[r2SCAN] orthorhombic DyFeAl4 [Pmma]: V/N = 17.1 Å^3/atom
[r2SCAN] Pb2O3 [P21/c]: V/N = 15.7 Å^3/atom [lab value: volume = 15.28 Å³/atom (diffraction)]